the study of a defect (r²SCAN+rVV10, against HSE06's band edges) run on Cd2 Se3 Te1 Zn2 (space group C2), As atom occupying a Se lattice site finished: ΔHf of the defect at EF = E_VBM + Eg/2 in its most favorable growth limit = 0.62 eV
RPBE run on Co1 Sn1(101̄3) surface (space group P6/mmm), spin-paired calculation finished: surface energy γ = 1.1 J m-2
r²SCAN, against HSE06's band edges run on Ca2ZrO4 (space group Pbam), interstitial Co finished: donor ionisation energy (EC − ED) = 1.59 eV, acceptor energy level EA measured from the top of the valence band = 4.63 eV, depth of the defect's deepest level from the nearer band edge = 2.57 eV
r²SCAN run on As1 Mn1 Rh1 (space group P6̄2m) finished: highest magnetic moment on any atom = 3.94 Bohr magnetons, saturation magnetization = 0.00 T, magnitude of the spin polarization at the Fermi level = 0.00 %, min(E_non-FM) − EFM = -15 meV per magnetic atom [expt.: ordered moment 3.55 μB (hexagonal Fe2P-type, for Mn, 6 K, neutron diffraction)]
r²SCAN+rVV10 run on Sc5Sb2Te2 (space group Cmce), (111) surface finished: surface energy γ = 1.0 J m-2
HSE run on MgTi3 (space group Pm-3m) finished: theoretical energy band gap = 0.0 eV
r²SCAN run on Bi1 Lu1 O4(111) surface (space group P2/c) finished: surface energy γ = 1.1 J m-2
r²SCAN run on B1 Ni4 Y1 (space group P6/mmm) finished: ΔHf = -0.5 eV/atom
r²SCAN+rVV10 run on Na1 Sb2 Ta1 (space group R3̄m) finished: density = 7.65 g/cm^3, decomposition energy (negative if stable) = 154 meV atom⁻¹, E_coh per atom = 3.94 eV/atom, Fermi-level density of states = 0.36 per eV per atom
r²SCAN run on Pt3 Sb1(114) surface (space group I4/mmm) finished: surface energy γ = 1.2 J m-2
r²SCAN run on C6 Hf1 Ta5 (space group C2/m) finished: bulk modulus = 324 GPa
r²SCAN, against HSE06's band edges run on Bi2 La4 O9 (space group P1), Na interstitial defect finished: donor ionisation energy (EC − ED) = 1.37 eV, depth of the defect's deepest level from the nearer band edge = 1.37 eV, acceptor energy level EA measured from the top of the valence band = 2.24 eV
B3LYP run on Mg7Zn16AlAs16 (space group C2/m) finished: ΔHf = -0.4 eV/atom
r²SCAN run on Ge1 Mn2 V1 (space group F4̄3m), transition: Curie finished: magnetic energy difference E_disordered − E_ordered = 157 meV per spin, fraction of the local moment magnitude retained in the spin-disordered state = 83 %, pressure of the spin-disordered paramagnetic state relative to the magnetically ordered state = -6.6 GPa
r²SCAN+rVV10 run on Ge4 Se6 Si1(111̄) surface (space group Cc) finished: surface energy γ = 0.3 J m-2
r²SCAN+rVV10 run on As2 Li8 Se1(013) surface (space group Immm) finished: surface energy γ = 0.5 J m-2